alpha-cristobalite silicon dioxide (001) [P4_12_12, No. 92], t_film = 6.9 Å
functional: LDA
EA: 4.55 eV
measured: SiO2 (phase not stated): electron affinity = 0.9 eV

arsenic(III) telluride [C2/m, No. 12], 2D form, 3-layer-thick film
functional: PBE+D3
EA: 4.24 eV

NaLiAl2O4 [C2/m], (010) surface, 7.1 Å film
functional: WC
EA: 2.11 eV

Si3H, sheet
functional: WC
EA: 3.79 eV

4H-carborundum (10-10), 8.0-Å-thick slab passivated with hydrogen
functional: PBE
EA: 2.19 eV

wurtzite BP [P63mc], (10-10) surface, 11.1 Å film
functional: r²SCAN
EA: 4.43 eV

MgGeN2 [P3m1], (11-20) surface, 9.6 Å film
functional: vdW-DF-C09
EA: 3.87 eV

ε-indium(II) selenide, 2D form, 2-layer-thick film
functional: LDA
EA: 5.01 eV
measured: InSe (layered, R3m): electron affinity = 4.45 eV (few layers)